First-principles data

1. intermetallic CoAg2Cu (Ama2, orthorhombic): PBEsol cell parameter a 4.322 Å, b-axis lattice constant 9.549 Å, c lattice constant 5.404 Å, density 10.07 g/cm^3, average nearest-neighbor distance 2.561 Å, minimum first-shell distance around Cu 2.488 Å
2. rhombohedral chromium(III) selenide (R-3, rhombohedral), (0001) biaxial strain, ε = +1.2%: PBE cell parameter a 6.421 Å, c lattice constant 17.44 Å, density 5.456 g/cm^3, average nearest-neighbor distance 2.536 Å, minimum first-shell distance around Cr 2.531 Å, maximum first-shell bond length around chromium 2.576 Å [experiment: unstrained Cr2Se3 (M (monoclinic, I2/m), C2/m): density = 5.8 g/cm³; unstrained Cr2Se3 (R-3): a = 6.25, c = 17.28 Å (diffraction)]